| Crystal | Symmetry | System | Functional | Remark | Result | observed |
|---|---|---|---|---|---|---|
| BaYCu<sub>2</sub>Ga<sub>2</sub> | P-3m1 | uniaxial strain ε = -2.4% along [1-100] | r²SCAN | - | average transverse strain 0.715 % | - |
| VMoP<sub>2</sub> | P6<sub>3</sub>/mmc | - | HSE06 | - | calculated E<sub>g</sub> 0.0 eV | - |
| NbMoCo<sub>6</sub> | P-6m2 | - | MACE-MPA-0 (machine-learned potential) | without LO-TO splitting | ω<sub>max</sub>(Γ) 257 1/cm | - |
| Rh3Zn | Imm2 | -1.5% biaxial strain in the (100) plane | PBEsol | - | mean atomic volume 13 Å³/atom | - |
| Pt5Ga3 | Pbam | - | r²SCAN | - | mean atomic volume 15 Å³/atom | Pt5Ga3 (Cmmm): volume = 14.74 Å³/atom (diffraction) |
| cubic perovskite TlNiF3 | Pm-3m | -1% biaxial strain in the (110) plane | HSE06 | - | mean atomic volume 14 Å³/atom | - |
| V<sub>2</sub>RhPt | P4/mmm | - | HISS | - | D(E) averaged from about 0.2 eV below to about 0.2 eV above E<sub>F</sub> 0.625 states/eV per atom; mean Fermi velocity ⟨v<sub>F</sub>⟩ 5.492 10⁵ m/s | - |
| Cd<sub>2</sub>GeSe<sub>4</sub> | I-42m | - | PBEsol | - | ΔH<sub>f</sub> -0.4 eV per atom | - |
| SrTiV2O8 | C2/m | - | HSE06 | - | ΔH<sub>f</sub> -2.9 eV per atom | - |
| CdAuF<sub>5</sub> | P-1 | - | SevenNet-0 (machine-learned potential) | - | B<sub>0</sub> 21 GPa | - |
| CoPt<sub>3</sub>Ni<sub>2</sub>Ta<sub>3</sub> | Imm2 | - | r²SCAN | - | mean atomic volume 15 Å³/atom | - |
| CaNiOS | Cmc2<sub>1</sub> | - | HSE06 | - | calculated E<sub>g</sub> 0.0 eV | - |
| C<sub>4</sub>H<sub>4</sub>FN<sub>3</sub>O | P2<sub>1</sub>/c | at p = 4 GPa | HSE06+D3 | - | calculated min. direct gap 4.381 eV | - |
| Sn<sub>6</sub>H<sub>16</sub>O<sub>4</sub>P<sub>2</sub> | P-1 | -0.75% (100) biaxial strain | rVV10 | doubtful: it relaxed to a cell whose proportions differ from the given one's by over 8% | mean atomic volume 15 Å³/atom | - |
| alpha-tetrafluoromethane | - | at p = 4 GPa | rVV10 | doubtful | harmonic average of the effective mass of holes over crystal directions 5.857 mₑ | - |
| C18H12N4 | P-1 | at 1 GPa | rVV10 | - | m<sub>e</sub>* 0.97 mₑ | - |